Calculated properties

Compound & Space group & Case & Method & Remark & Result & experiment \\
\hline
wurtzite AlP & P6$_3$mc & - & DFT (PBEsol) & - & C$_{13}$ 45.93 GPa; C$_{33}$ 171.9 GPa; C$_{44}$ 35.92 GPa; ν$_{VRH}$ 0.283; estimated Vickers hardness (empirical correlation) 6.655 GPa; polycrystalline longitudinal sound velocity 7.872 km s⁻¹ & AlP (zincblende, F-43m): Vickers hardness = 9.4 GPa \\
In$_2$GaAlN$_4$ & P$\bar{4}$m2 & - & DFT (r2SCAN) & without LO-TO splitting & highest phonon wavenumber at q = 0 (without LO–TO splitting) 699 1/cm & - \\
InAlS$_3$ & R32 & - & DFT (PBE) & - & C$_{13}$ 49.28 GPa; C$_{33}$ 135.3 GPa; C$_{44}$ 28.32 GPa; ν$_{VRH}$ 0.321; polycrystalline longitudinal sound velocity 5.704 km s⁻¹; aggregate shear-wave velocity V$_S$ 2.926 km s⁻¹ & - \\
wurtzite CdS & P63mc & +6.75% shear strain between [11-20] and [0001] & DFT-LDA & - & m$_e$* 0.11 mₑ & unstrained CdS (P63mc): electron mass = 0.21 m_e (average weighted mass) \\
MnS2 & Pa-3 & - & DFT (PBEsol) & - & electronic DOS in a window of about ±0.4 eV centered on the Fermi energy 0.636 states/eV per atom; DOS spin polarization near E$_F$ -94.56 %; largest on-site spin moment 1.077 μ_B & MnS2 (pyrite, Pa-3): ordered moment = 5 μB (for Mn) \\
ordered Ga$_{0.5}$Al$_{1.5}$O$_3$ & Cm & - & DFT-LDA & - & m$_h$* (harmonic average over directions) 0.753 mₑ & - \\
K$_2$CaC$_2$O$_6$ & R$\bar{3}$m & -1.5% biaxial strain in the (0001) plane & PBE+D4 & - & m$_h$* (harmonic average over directions) 2.183 mₑ & - \\
Cd$_2$SnGeO$_6$ & R3 & on the lattice of Zn2SnGeO6 & DFT-LDA & - & theoretical band gap 1.62 eV & - \\
PbGa2Te4 & I-4m2 & - & SevenNet-0 (machine-learned potential) & - & lowest optical-branch frequency at the BZ center (negative for an imaginary mode) -97.81 1/cm & - \\
scheelite-type YCrO$_4$ & - & -2% biaxial strain in the (001) plane & DFT (PBE) & - & atomic volume 11.8 A^3/atom & unstrained YCrO4 (I41/amd): volume = 13.17 Å³/atom (diffraction) \\
ordered Sn$_{0.125}$Ge$_{0.125}$Si$_{0.75}$ & P1 & P1 order with 56% unlike pairs & revTPSS & doubtful: it includes the strain energy of another functional's geometry & configurational energy (Cm ordering taken as zero) 1.514 meV atom⁻¹ & - \\
Sc$_2$AlN$_3$ & P$\bar{3}$m1 & - & hybrid DFT (HSE06) & - & theoretical min. direct gap 3.027 eV & - \\
Zr$_3$Ge$_3$N$_8$ & C2 & - & DFT (r2SCAN) & - & m$_h$* (harmonic average over directions) 1.049 mₑ & - \\
BaCa$_3$Al$_2$Nb$_2$O$_{12}$ & I4mm & - & DFT (r2SCAN) & - & density ρ 4.816 g/cm3; average nearest-neighbor distance ⟨d$_{NN}$⟩ 2.057 angstrom; cell length a 5.532 angstrom; cell parameter along the c axis 15.54 angstrom; average nearest-neighbor distance at the 12-coordinate Ca site 2.765 angstrom & - \\
α-Sn & - & - & DFT (PBEsol) & - & K$_0$ 42 GPa & bulk modulus = 43 GPa (diamond cubic (alpha)) \\
HfTiN & Cmmm & -1.2% uniaxial strain along [010] & DFT (PBE) & - & electronic DOS in a window of about ±0.2 eV centered on the Fermi energy 0.456 states/eV per atom; strain energy 2.219 meV atom⁻¹; uniaxial stress σ (positive in tension) -4.380 GPa & - \\
ScZnAlC$_2$ & P$\bar{4}$m2 & - & DFT (PBE) & - & atomic volume 13.6 A^3/atom & - \\
HfTiN2 & P3m1 & +1% uniaxial strain along [1-100], other dimensions held & DFT (PBEsol) & - & electronic DOS in a window of about ±0.4 eV centered on the Fermi energy 0.351 states/eV per atom; strain energy 1.524 meV atom⁻¹; uniaxial stress σ (positive in tension) 4.995 GPa & - \\
Bi2RuFeO6 & R3 & -2.4% biaxial strain in the (0001) plane & DFT (PBE) & not the ground state; doubtful & DOS spin polarization near E$_F$ 42.60 %; strain energy 10.01 meV atom⁻¹ & - \\
CdIn2HfO6 & P-6m2 & - & r2SCAN+D3(BJ) & - & electronic DOS in a window of about ±0.2 eV centered on the Fermi energy 0.103 states/eV per atom & - \\
CdHgSbCl & P3m1 & at 0.5 GPa & DFT (PBE) & - & atomic volume 34.8 A^3/atom & - \\
IrMoO$_4$ & Cmmm & - & DFT (PBE) & not the ground state & heat of formation -1.31 eV atom⁻¹ & - \\
TaTiPd$_2$Si$_4$ & Pm & at 10 GPa & DFT (PBE) & - & d$_{max}$ from Pd to its first coordination shell 2.606 angstrom; volume strain ε$_V$ -6.703 % & - \\
HfZrNb$_2$O$_8$ & C222 & - & DFT (PBE) & - & density ρ 5.803 g/cm3; average nearest-neighbor distance ⟨d$_{NN}$⟩ 2.059 angstrom; cell length a 5.676 angstrom; cell length b 10.37 angstrom; cell parameter along the c axis 5.677 angstrom; average nearest-neighbor distance at the 6-coordinate Nb site 2.062 angstrom & - \\